Computed values

With r2SCAN+U, we obtain for SrCuMg30O32 (space group P4/mmm) a calculated E_g of 2.43 eV. With HSE06 with spin-orbit coupling, we obtain for NaBiS2 (sodium bismuth disulfide) (space group I4_1/amd) a calculated E_g of 0.29 eV. When NaBiS2 (alloy, Fm-3m) is measured, the band gap is 1.4 eV (nanostructure, optical absorption).